Computed values

## cubic BaSnO3 (Pm-3m)
GW (G0W0@PBE) results
calculated direct band gap: 1.971 eV
expt.: smallest direct gap = 3.5 eV (single crystal, onset of direct absorption, approximate, ellipsometry)

## Mg2GeO2S2 (Cm), ε_biax = +1.2% in the (001) plane
DFT-PBEsol results
maximum distance from Mg to its first-shell neighbors: 2.584 Å
(001) out-of-plane strain: -0.422 %

## FePI (Pmn21)
SevenNet-0 (machine-learned potential) results
remark: without LO-TO splitting
ω_max(Γ): 363 cm⁻¹

## GePN3 (Amm2)
DFT-r2SCAN results
remark: without LO-TO splitting
ω_max(Γ): 1117 cm⁻¹

## rutile TiO2, ε_biax = -1.5% in the (100) plane
DFT-PBE results
strain energy: 4.793 meV per atom
average of the two in-plane principal stresses (tension taken as positive): -4.774 GPa

## Au2In (P63/mmc)
DFT-PBE results
calculated density: 14.29 g/cm³
mean NN distance: 2.834 Å
lattice parameter a: 4.850 Å
c-axis lattice parameter: 5.804 Å
avg. 1NN shell distance (Au site): 3.071 Å

## GaAlPSb (Pmm2)
rev-vdW-DF2 results
V/N: 25.2 Å³ per atom

## wurtzite InP (P63mc), +3% axial strain in the [0001] direction
DFT-PBE results
strain energy: 7.448 meV per atom
stress along the uniaxial loading direction (positive for tension): 3.102 GPa

## RuNiAl2 (Cmmm)
PBE+D2 results
mean density of states in a window of roughly ±0.2 eV centred on E_F: 0.242 states/eV per atom

## Cd2SbBr (R-3m)
DFT-PBE results
V/N: 29.2 Å³ per atom

## ordered Ru2Ge0.5Si0.5 (P-6m2)
PET-OMat-S (machine-learned potential) results
lowest zone-center optical phonon frequency (negative if imaginary): -128.6 cm⁻¹

## Mn2AsCl (P-6m2)
DFT (LDA) results
m_e*: 2.21 m0

## CdBeSSe (Pmm2)
DFT-PBEsol results
bulk modulus B: 70 GPa

## Ag4In (Ccce)
TPSS results
remark: doubtful: it includes the strain energy of another functional's geometry
formation energy: 0.12 eV/atom

## Si-III, ε_biax = +2% in the (001) plane
DFT-PBE results
remark: without LO-TO splitting
ω_max(Γ): 430 cm⁻¹
expt.: unstrained Si (diamond cubic, Fd-3m): highest zone-centre phonon = 520 cm⁻¹ (single crystal, micro-Raman)

## Ti7NiSi8 (Pm), -2.25% biaxial strain in the (001) plane
DFT-PBEsol results
mean density of states in a window of roughly ±0.4 eV centred on E_F: 0.526 states/eV per atom
strain energy: 13.94 meV per atom
average of the two in-plane principal stresses (tension taken as positive): -6.827 GPa

## LiAgCuSe2 (C2/m)
DFT-PBEsol results
V/N: 20.9 Å³ per atom

## La2PtAu (Amm2)
PET-MAD-S 1.6 (machine-learned potential) results
V/N: 26.3 Å³ per atom

## MgSnS2, sheet, +2% uniaxial strain along a shortest lattice vector
DFT-r2SCAN results
remark: doubtful
hole effective mass m_h* harmonically averaged over directions: 1.499 m0

## BN (P-6m2), ε_biax = +2% in the (0001) plane
rev-vdW-DF2 results
remark: doubtful
hole effective mass m_h* harmonically averaged over directions: 0.946 m0

## Nb5Al2C3 (R-3m)
PET-OMAD-S (machine-learned potential) results
formation energy: -0.59 eV/atom

## SnGeSe4 (P-3m1)
optB86b-vdW results
remark: doubtful
mean density of states in a window of roughly ±0.2 eV centred on E_F: 0.236 states/eV per atom

## CaNi2O4 (Cmcm)
PET-OMat-S (machine-learned potential) results
energy difference ΔE with respect to the I41/a phase: -20.90 meV per atom

## A15 Nb3Si (Pm-3n)
DFT-PBEsol results
V/N: 16.2 Å³ per atom
expt.: Nb3Si (Pm-3m): volume = 18.79 Å³/atom (diffraction)

## SnGeSi2O8 (Pm)
DFT-r2SCAN results
m_e*: 0.36 m0

## ordered Sn0.25Si0.25Ge0.5 (P-4m2), +3.6% axial strain in the [001] direction
GFN1-xTB (tight binding) results
remark: without LO-TO splitting
ω_max(Γ): 322 cm⁻¹

## TiHfCN (P4/mmm), +0.5% biaxial strain in the (001) plane
DFT-PBE results
(001) out-of-plane strain: -0.211 %

## famatinite (Cu3SbS4)
DFT-r2SCAN results
lattice parameter a: 5.371 Å
c-axis lattice parameter: 10.74 Å
calculated density: 4.724 g/cm³
mean NN distance: 2.307 Å
shortest S nearest-neighbour distance: 2.287 Å
maximum distance from S to its first-shell neighbors: 2.439 Å
expt.: a = 5.384, c = 10.77 Å (famatinite, tetragonal), density = 4.66 g/cm³ (famatinite)

## HfMoN2 (P-3m1), under 7.5 GPa pressure
DFT-PBEsol results
lattice parameter a: 2.899 Å
c-axis lattice parameter: 5.728 Å
calculated density: 12.05 g/cm³
mean NN distance: 2.190 Å
⟨d_NN⟩ (Hf site, 6-fold coordination): 2.230 Å

## In4YAl3N8 (Cm)
DFT-PBE results
V/N: 14.1 Å³ per atom

## anatase-type SnO2, ε_biax = -1.5% in the (100) plane
PET-OMAD-S (machine-learned potential) results
strain energy: 6.070 meV per atom
average of the two in-plane principal stresses (tension taken as positive): -4.880 GPa

## ordered W0.75Mo0.25Se2 (P-6m2), +1.5% axial strain in the [1-100] direction
GFN1-xTB (tight binding) results
calculated direct band gap: 1.234 eV